How well do first-principles methods describe UMoO5 (Pcca)?

Volume. Calculations give 13.96 Å³/atom with r2SCAN+U. Measurements give 13.80 Å³/atom (293 K, diffraction).